Calculations on hexagonal YGa2 [P6/mmm, hexagonal] with r2SCAN yield a heat of formation of -0.77 eV/atom. Experiment gives YGa2 (P6/mmm) a formation enthalpy of -204 kJ/mol, or -0.706 eV per atom (give or take 0.024, by direct synthesis calorimetry).

Calculations on trigonal Hf2TiHg3B4 [P-3m1, trigonal] with PBEsol yield a heat of formation of -0.68 eV/atom.

With r2SCAN, we obtain for rhombohedral Ti2SiC [R-3m, rhombohedral] a heat of formation of -0.77 eV/atom.

With r2SCAN, we obtain for CsBaZn[B(OH)4]F4 [I-4] a heat of formation of -2.26 eV/atom.

With r2SCAN, we obtain for trigonal NiTi2Te6 [P-3m1, trigonal] a heat of formation of -0.62 eV/atom.

With r2SCAN+rVV10, we obtain for hexagonal ScCuSn [P6_3mc, hexagonal] a heat of formation of -0.61 eV/atom.

Calculations on hexagonal ZrTaN2 [P6_3/mmc, hexagonal] with r2SCAN yield a heat of formation of -1.51 eV/atom.

With r2SCAN, we obtain for tetragonal TiNi9Ge2 [P4/mmm, tetragonal] a heat of formation of -0.32 eV/atom.